First-principles data

PET-OMat-S (machine-learned potential) run on Ga3N2As (P3m1) finished: volume = 15.2 Å³ per atom
LDA run on rock-salt LaS (remark: without LO-TO splitting) finished: top optical phonon = 276 cm⁻¹
LDA run on Al6MoO12 (R-3), [11-20]–[1-100] shear strain: +2.25% finished: computed smallest direct gap = 2.445 eV
PBE run on SnSiGe (Cm), -0.8% biaxial strain parallel to (100) finished: lowest optical phonon at the zone centre (negative if imaginary) = 58.35 cm⁻¹
LDA run on Ga2NP (R-3m), in the Al2NP lattice finished: density of states within about 0.2 eV of the Fermi level = 0.247 states/eV per atom, mean Fermi velocity = 9.336 10⁵ m/s
PBE run on Pd2GeSi (Pmn21), under uniaxial strain of +3% in the [010] direction finished: density of states within about 0.2 eV of the Fermi level = 0.255 states/eV per atom, energy relative to the unstrained cell = 4.564 meV/atom, uniaxial stress, positive in tension = 2.987 GPa
MACE-MPA-0 (machine-learned potential) run on HfN (Fm-3m), on the lattice of TiN finished: bulk modulus = 576 GPa [experiment: unstrained HfN (rock salt, Fm-3m): bulk modulus 306 GPa]
r2SCAN run on Ba2CuSe3 (P-6), P = 3 GPa finished: lattice constant a = 7.389 Å, lattice constant c = 4.544 Å, density = 4.445 g/cm³, mean distance to the nearest neighbour = 2.545 Å, shortest distance from Ba to its first shell of neighbours = 3.032 Å, longest distance from Ba to its first shell of neighbours = 3.161 Å
AM05 run on ScInAlN3 (Imm2), under uniaxial strain of +2.4% in the [001] direction finished: hole mass (harmonic mean over directions) = 0.491 m_e
PET-OMat-S (machine-learned potential) run on MnCo4Ni3 (P-4m2) finished: bulk modulus = 164 GPa
PBEsol run on In2Ga2P3Sb (Pm) finished: volume = 24.5 Å³ per atom
PBE run on GdCuSb2 (P4/nmm), -1% biaxial strain parallel to (100) finished: volume = 23.1 Å³ per atom
SCAN run on Li2CaSiO4 (I-42m), P = 10 GPa finished: hole mass (harmonic mean over directions) = 1.764 m_e
r2SCAN run on Ge2Sc2S2Te3 (Cm) finished: computed band gap = 0.89 eV
rev-vdW-DF2 run on W3MoSe8 (Pmm2), +1.6% [100] uniaxial strain, lateral dimensions fixed finished: hole mass (harmonic mean over directions) = 0.902 m_e, energy relative to the unstrained cell = 2.728 meV/atom, uniaxial stress, positive in tension = 2.764 GPa
PBEsol run on Ag3SnP7 (P21/m), +2% biaxial strain parallel to (001) finished: hole mass (harmonic mean over directions) = 0.590 m_e, energy relative to the unstrained cell = 7.576 meV/atom, mean in-plane stress, positive in tension = 3.048 GPa
PBE run on GeSi3 (P3m1) finished: lowest optical phonon at the zone centre (negative if imaginary) = 88.96 cm⁻¹
r2SCAN run on In2Si2O7 (C2/m), +0.75% biaxial strain parallel to (100) finished: computed smallest direct gap = 3.238 eV
PBEsol run on FeCrB7C (Pm) finished: density = 4.617 g/cm³, mean distance to the nearest neighbour = 1.758 Å, lattice constant a = 4.634 Å, lattice constant b = 2.868 Å, lattice constant c = 5.291 Å, β of the conventional cell = 90.26 °
PBE run on delta-TaN (Fm-3m) finished: elastic constant C44 = 47.36 GPa, Poisson's ratio (Hill average) = 0.356, longitudinal speed of sound in a polycrystal = 5.616 km/s, transverse speed of sound in a polycrystal = 2.652 km/s, elastic Debye temperature = 402.1 K
PBE run on SrTiO3 (P4mm) finished: volume = 12.3 Å³ per atom [experiment: SrTiO3 (Pm-3m): volume 11.91 Å³/atom (diffraction)]
rigid-ion Morse (force field) run on Ge2ZrTiO8 (P2), -1.5% biaxial strain parallel to (001) finished: energy relative to the unstrained cell = 5.695 meV/atom, mean in-plane stress, positive in tension = -5.277 GPa
PET-OMat-S (machine-learned potential) run on HfZrPd2Al2 (P-62m) finished: shear modulus (Hill average) = 47.35 GPa, Young's modulus (Hill average) = 126.7 GPa, elastic constant C11 = 198.1 GPa, elastic constant C12 = 89.28 GPa, elastic constant C13 = 118.3 GPa, elastic constant C33 = 138.1 GPa
PBE run on Ca2TiSnO6 (P4/mmm) finished: hole mass (harmonic mean over directions) = 1.192 m_e
PBE+D3(BJ) run on Bi4Nb2Te5Se (P3m1) finished: computed band gap = 0.00 eV
PBEsol run on SiO2 (Cc), under uniaxial strain of -1.5% in the [100] direction (remark: doubtful) finished: hole mass (harmonic mean over directions) = 2.148 m_e
PBE run on PtS (P42/mmc) finished: shear modulus (Hill average) = 34.39 GPa, Young's modulus (Hill average) = 94.86 GPa, elastic constant C11 = 192.2 GPa, elastic constant C12 = 53.06 GPa, elastic constant C13 = 116.4 GPa
PBE run on GeTe, sheet (remark: doubtful) finished: mean electron mass = 0.11 electron masses
PET-OMAD-S (machine-learned potential) run on HfNbN2 (C2/m), ordered R-3m structure finished: volume = 10.9 Å³ per atom
PET-MAD-S 1.6 (machine-learned potential) run on α-BiB3O6 (C2), +2.25% biaxial strain in the (100) plane (remark: doubtful: it relaxed to a cell whose proportions differ from the given one's by over 8%; without LO-TO splitting) finished: top optical phonon = 1433 cm⁻¹ [experiment: unstrained BiB3O6 (C2): highest zone-centre phonon 1484 cm⁻¹ (single crystal, 300 K, polarized infrared reflectivity)]
PBE run on TaNbMn2Ru4 (R-3m), -1% biaxial strain in the (0001) plane finished: net moment = 1.02 μB per atom
PBE run on Sc5AlN6 (R3), in the Ga5AlN6 lattice finished: mean distance to the nearest neighbour = 1.914 Å, mean distance from the Sc site to its 4 nearest neighbours = 2.000 Å